Computed values

crystal & symmetry & case & functional & volume [Å³/atom] & expt. \\
\hline
TiWCN & R3m, No. 160 & P = 6 GPa & WC & 10 & - \\
h-yttrium orthoferrite & P6$_{3}$/mmc, No. 194 & ferromagnetically ordered & DFT-PBEsol & 12 & YFeO3 (Pnma): volume = 11.19 Å³/atom (diffraction) \\